monoclinic Fe8Co5Ni3 in P2/m, +1.6% equibiaxial strain in (001) by PBE => lattice parameter a 6.226 Å, lattice constant b 3.118 Å, unit cell dimension c 9.695 Å, ρ 8.172 g/cm^3, ⟨dNN⟩ 2.463 Å, minimum distance from Co to its nearest neighbors 2.461 Å
MgAl2SiO6 in P-3m1 by PBE+D3(BJ) => formation energy -2.7 eV atom⁻¹
Na2SeO4 in Fddd, +2.4% uniaxial strain along [001] by PET-OMat-S (machine-learned potential) => atomic volume 15 Å³/atom; vs expt.: unstrained Na2SeO4 (Fddd): volume 13.94 Å³/atom (diffraction)
B2 TaW by PBEsol => N(E) within ~0.2 eV of EF 0.735 states/eV per atom, mean Fermi velocity ⟨vF⟩ 6.730 10⁵ m/s
rhombohedral ordered Si0.5Ge0.25Sn0.25 in R3m, -1% [11-20] uniaxial strain by r²SCAN => strain energy 0.938 meV per atom, σ (uniaxial, tension positive) -1.223 GPa
monoclinic Co2PtNiSi4 in Pm, +2.4% [010] uniaxial strain by PBEsol => N(E) within ~0.2 eV of EF 0.207 states/eV per atom, strain energy 2.639 meV per atom, σ (uniaxial, tension positive) 3.447 GPa
PbBiO2Cl in Cmcm, -3% biaxial strain in the (100) plane by PET-OMat-S+D3(BJ) (machine-learned potential) => atomic volume 19 Å³/atom; vs expt.: unstrained PbBiO2Cl (Cmcm): volume 19.49 Å³/atom (diffraction)
rhombohedral ordered Sc0.8In0.2N in R-3m by PBEsol => formation energy -1.6 eV atom⁻¹
diamond (C) by PBE+D3(BJ) => atomic volume 6 Å³/atom; vs expt.: volume 5.67 Å³/atom (293 K, diffraction)
WS2, isolated sheet, +3.2% in-plane uniaxial strain perpendicular to the shortest lattice vector by PBEsol => electron affinity (EA) 4.0 eV
MgZn3S4 in P3m1, +1.5% biaxial strain in the (0001) plane by r²SCAN+D3(BJ) => atomic volume 20 Å³/atom
L21 TiAlRu2 by PBE => N(E) within ~0.2 eV of EF 0.906 states/eV per atom, mean Fermi velocity ⟨vF⟩ 3.296 10⁵ m/s, VRH shear modulus G 93.51 GPa, E_VRH 244.4 GPa, elastic tensor component C11 333.1 GPa, elastic tensor component C12 149.4 GPa
CuAlTe2 in P3m1, -2% biaxial strain in the (0001) plane by PBE0 => calculated minimum direct band gap 0.859 eV; vs expt.: unstrained CuAlTe2 (I-42d): band gap 2.06 eV
hexagonal Ti3C2Cr in P6_3/mmc by PET-OMat-S (machine-learned potential) => elastic tensor component C44 76.22 GPa, polycrystalline Poisson's ratio ν (Hill average) 0.306, aggregate compressional wave velocity VP 8.248 km s⁻¹, transverse acoustic velocity vT in polycrystalline form 4.364 km s⁻¹, θD from the mean sound velocity 632.7 K
tetragonal CaCoNiAs2 in I-4m2, -2% equibiaxial strain in (110) by MACE-MPA-0 (machine-learned potential) => atomic volume 16 Å³/atom
TiGe in P63/mmc by PBE (remark: without LO-TO splitting) => highest phonon wavenumber at q = 0 (without LO–TO splitting) 314 1/cm